Simulation summary

Calculations on LaH2F in P6/mmm (under uniaxial strain of -2% in the [11-20] direction) with MS2 yield an energy difference ΔE with respect to the unstrained lattice of 2.478 meV atom⁻¹ and a uniaxial tensile stress (negative in compression) of -2.105 GPa. With r2SCAN, we obtain for ordered W0.375Mo0.625N in P3m1 (pressure: 2 GPa) a volumetric change of -0.524 %. Calculations on Ca3VSe4 in Pm-3m with RPBE+U yield an average volume per atom of 26.1 Å³ per atom. Calculations on LaCrO2S in P4/mmm with PBE (remark: not the ground state) yield a net spin moment of 0.59 Bohr magnetons per atom. With PBEsol, we obtain for ordered Ta0.25Nb0.75C in C2/m (pressure: 4.5 GPa) a DOS within ~0.2 eV of EF of 0.350 states/eV per atom. With PBE+D3, we obtain for sulfur in P3121 a calculated band gap Eg of 1.82 eV. Experiment gives S (Fddd) a band gap of 2.5 eV. Calculations on Zr2HfCN2 in P3m1 with SevenNet-l3i5 (machine-learned potential) (remark: without LO-TO splitting) yield a highest-frequency Γ mode without LO–TO splitting of 571 cm-1. Calculations on TiVO4 in Imm2 with PBE yield a ΔHf of -2.68 eV per atom. Calculations on ZrNbW2N4 in Pmm2 with PBEsol yield a calculated band gap Eg of 0.00 eV. With rev-vdW-DF2, we obtain for ordered LiCl0.5I0.5 in Amm2 (same cell size and shape as In2ClI) an average nearest-neighbour interatomic distance of 2.476 Å and a mean first-shell distance ⟨R⟩ for the Li site of 3.404 Å. Calculations on NaLiBa2As2 in P-62m (+3% (10-10) biaxial strain) with BLYP yield a calculated band gap Eg of 0.87 eV. With LAK, we obtain for NaAs in F-43m a DOS within ~0.2 eV of EF of 2.233 states/eV per atom and a mean magnitude of the group velocity on the Fermi surface of 2.442 10⁵ m/s. With GW (G₀W₀@PBE), we obtain for thallium arsenic selenide in R3m (pressure: 1 GPa) a calculated band gap Eg of 0.98 eV. Experimentally, Tl3AsSe3 (R3m) at ambient pressure has a band gap of 1.3 eV. Calculations on PbFCl in P63/mmc with SCAN yield an average volume per atom of 20.5 Å³ per atom. Experimentally, PbFCl (P4/nmm) has a volume of 20.31 Å³/atom (diffraction). With PBE+D3(BJ), we obtain for hafnium tetrachloride in P2/c (under uniaxial strain of +1% in the [001] direction) an average volume per atom of 27.1 Å³ per atom. In the lab, unstrained HfCl4 (P2/c) shows a volume of 27.35 Å³/atom (diffraction). With GW (G₀W₀@PBE), we obtain for beta-H2CdO2 a calculated direct gap Eg,dir of 3.764 eV. Calculations on MnRhGe in P-62m with r2SCAN yield a DOS within ~0.2 eV of EF of 0.302 states/eV per atom, a spin polarization P close to the Fermi level of -39.42 % and a maximum atom-resolved spin moment of 3.876 Bohr magnetons. With SCAN, we obtain for gadolinium cuprate in I4/mmm a net spin moment of 2.02 Bohr magnetons per atom. With r2SCAN, we obtain for W4Mo3N7 in P-6m2 (+2.4% biaxial strain in the (11-20) plane) a DOS within ~0.4 eV of EF of 0.566 states/eV per atom, an energy difference ΔE with respect to the unstrained lattice of 26.38 meV atom⁻¹ and a mean in-plane normal stress in the tension-positive convention of 16.71 GPa. With SevenNet-l3i5 (machine-learned potential), we obtain for ScPb2TaO6 in Pmm2 a frequency of the lowest Γ-point optical mode (negative values denote imaginary frequencies) of -65.24 cm-1. With optB88-vdW, we obtain for ScZnInC2 in P-4m2 an average volume per atom of 15.7 Å³ per atom. Calculations on Si2GeN4 in P1 (under uniaxial strain of +1% in the [010] direction) with PBEsol yield an εs of 8.7. Calculations on Sb2SSeI2 in Pmn21 (-1% (001) biaxial strain) with PBE+D3(BJ) yield a maximum distance from I to its first-shell neighbors of 3.148 Å and an out-of-plane strain normal to (001) of 0.963 %. With LDA, we obtain for ordered GeS0.5Se1.5 in P3m1 a frequency of the lowest Γ-point optical mode (negative values denote imaginary frequencies) of 26.49 cm-1.